According to DFT-PBEsol, Al1 Ga1 Ta2(110) surface (Pmmm, No. 47) (slab thickness = 4.6 Å) has an average nearest-neighbor distance of 2.795 angstrom, a height difference between the highest and lowest nuclei in the film of 3.056 angstrom and a minimum nearest-neighbour distance of 2.784 angstrom.
According to HSE06@PBE, Cl1 H1 Li2 (R-3m, No. 166) has a theoretical direct gap Eg,dir of 5.124 eV.
At the PBE+D3(BJ) level, S-site P in berndtite (SnS2) (P-3m1, No. 164) (doped with 5.56% phosphorus and biaxially strained by -1.6% in the (0001) plane) shows a unit-cell parameter a of 3.609 angstrom, a lattice parameter c of 5.746 angstrom, a ⟨d⟩ from the doped site to its 3 NNs of 2.573 angstrom and an atomic volume change ΔΩ/Ω0 of -2.433 %.
According to DFT-PBE, Cd1 In2 Se4(101) surface (I-42m, No. 121) (slab thickness = 5.2 Å) has a theoretical energy gap of 1.4 eV. In experiments on bulk Cd1 In2 Se4 (phase not stated), the band gap is 1.55 eV (298 K).
According to DFT-PBE, a freestanding sheet of S1 Si1 Sn1 Te3 has a theoretical energy gap of 0.0 eV.
According to HSE06@PBE, Al1 Ga1 N2(100) surface (Pmn21, No. 31) (slab thickness = 9.5 Å) has a theoretical direct gap Eg,dir of 3.569 eV.
According to r2SCAN+rVV10, a neutral Te-site vacancy in Pb4 Se3 Te1 (Pm-3m, No. 221) (32 atoms per supercell) has a theoretical energy gap between occupied and unoccupied states of 0.000 eV.
According to PBE+rVV10L, a sheet of alpha-GeSe (Pnma) (3 layers) has an ionization potential (IP) of 4.5 eV. Experiment gives GeSe (orthorhombic (GeS-type, Pnma)) an ionisation energy of 5.47 eV (photoemission).
According to DFT-PBE, CaFeCoAs2 (I-4m2) has a ΔHf of -0.5 eV atom⁻¹.
According to DFT (LDA), the (111) surface of K2PdCl6 (Fm-3m) (23.0 Å film) has an E_vac − E_CBM of 5.9 eV.
According to DFT (LDA), the (110) surface of B2 ScAg (Pm-3m) (14.6 Å film) (remark: doubtful: it includes the strain energy of another functional's geometry) has a surface energy of 1.3 J/m².
At the DFT (LDA) level, a freestanding sheet of Hf1 Pt2 Se6 (C2/m, No. 12) (2-layer stack) shows an E_vac − E_CBM of 5.0 eV.